| Crystal | Space group | Case | Method | Remark | Result | experimental value |
|---|---|---|---|---|---|---|
| BiBa$_{4}$As$_{3}$O$_{10}$ | P1 | on the lattice of Ba4BiSb3O10 | DFT-PBEsol | doubtful | calculated minimum vertical band gap 2.444 eV | - |
| TiGeSi | Cmmm | on the lattice of WGeSi | WC | - | mean density of states in a window of roughly ±0.2 eV centred on E$_{F}$ 0.828 states/eV per atom | - |
| MgCu$_{2}$GeTe$_{4}$ | I-4 | - | DFT-PBEsol | - | crystal density 5.469 g cm⁻³; average nearest-neighbor distance 2.581 Å; unit-cell parameter a 6.057 Å; lattice parameter c 12.16 Å; average distance from the Cu site to its 4 nearest neighbors 2.550 Å | - |
| LaTeO$_{3}$F | P-1 | -0.5% uniaxial strain along [100] | PET-OMat-S (machine-learned potential) | - | strain energy E$_{s}$ 0.170 meV atom⁻¹; axial stress under uniaxial loading (tensile positive) -0.490 GPa | - |
| MgLaZn2In | I-4m2 | - | DFT-PBEsol | - | electron-phonon resistivity at 300 K 25.8 μΩ·cm | - |
| Hg6SSe4Te | P3m1 | - | PET-MAD-S 1.6 (machine-learned potential) | - | cell volume per atom 30.1 A^3/atom | - |
| InCuNiHf | F-43m | - | DFT-PBEsol | - | cell volume per atom 15.3 A^3/atom | - |
| AlAu$_{2}$Mg | P4/mmm | - | DFT (LDA) | - | cell volume per atom 16.1 A^3/atom | - |
| YInO3 | Pnma | +2.25% shear strain between [001] and [010] | SG4 | - | average high-frequency dielectric constant 4.627; polarization-averaged long-wavelength refractive index 2.151 | - |
| Ir$_{3}$Fe | I4/mmm | - | DFT (LDA) | doubtful: it includes the strain energy of another functional's geometry | formation energy from the elements -0.01 eV atom⁻¹ | - |
| MgCd2Be2Te5 | I-4m2 | - | r2SCAN+SOC | - | formation energy from the elements -0.56 eV atom⁻¹ | - |
| TiTa4Mo | C2/m | - | PET-OMat-S (machine-learned potential) | - | polycrystalline shear modulus in the Voigt-Reuss-Hill approximation 47.12 GPa; Young's modulus (Voigt–Reuss–Hill average) 129.9 GPa; Voigt-Reuss-Hill Poisson ratio ν$_{VRH}$ 0.378; polycrystalline longitudinal sound velocity 4.201 km s⁻¹; transverse elastic wave velocity in the polycrystal 1.859 km s⁻¹; Debye temperature from elastic constants 240.1 K | - |
| Al$_{4}$TaTi | Amm2 | - | MS-PBEl | - | mean density of states in a window of roughly ±0.2 eV centred on E$_{F}$ 0.410 states/eV per atom | - |
| In$_{6}$CdZn$_{2}$Y$_{3}$ | C2/m | +2% uniaxial strain along [010] | DFT-PBEsol | - | min. optical phonon freq. at Γ (imag. as negative) 44.22 cm⁻¹ | - |
| Mo$_{5}$TiGe$_{2}$ | P-4m2 | - | optB88-vdW | - | formation energy from the elements -0.18 eV atom⁻¹ | - |
| In$_{2}$Li$_{2}$STe$_{3}$ | C2 | - | DD-r2SCANH | - | calculated VBM–CBM gap 2.68 eV | - |
| AuCa$_{2}$ | I4/mmm | - | optB88-vdW | - | min. optical phonon freq. at Γ (imag. as negative) 118.1 cm⁻¹ | - |
| wolframite-type MoNiO$_{4}$ | P2/c | -1% biaxial strain in the (001) plane | hybrid DFT (HSE06) | not the ground state | maximum spin magnetic moment on a single atom 1.740 μ_B; strain energy E$_{s}$ 1.873 meV atom⁻¹; average in-plane normal stress (+ tensile, − compressive) -2.862 GPa | unstrained MoNiO4 (C2/m): ordered moment 1.45 μB (for Ni, 1.5 K, neutron powder diffraction) |
| LaCu2Ga3 | P6/mmm | - | DFT (r2SCAN) | - | cell volume per atom 17.3 A^3/atom | - |
| MoNb$_{3}$CN$_{2}$ | Imm2 | - | HISS | - | calculated VBM–CBM gap 0.00 eV | - |
| pyrite-type SiN$_{2}$ | - | -1% uniaxial strain along [111] | N12 | - | min. optical phonon freq. at Γ (imag. as negative) 414.9 cm⁻¹; average high-frequency dielectric constant 5.383; polarization-averaged long-wavelength refractive index 2.320; birefringence Δn (n$_{e}$ − n$_{o}$) -0.015 | - |
| K2MgCdAs2 | P-4m2 | - | DFT-PBEsol | - | min. optical phonon freq. at Γ (imag. as negative) 84.93 cm⁻¹ | - |
| HgZn3Te4 | Cm | - | WC | - | formation energy from the elements -0.23 eV atom⁻¹ | - |
| Mg2Cd5STe6 | R3m | - | DFT (r2SCAN) | - | formation energy from the elements -0.73 eV atom⁻¹ | - |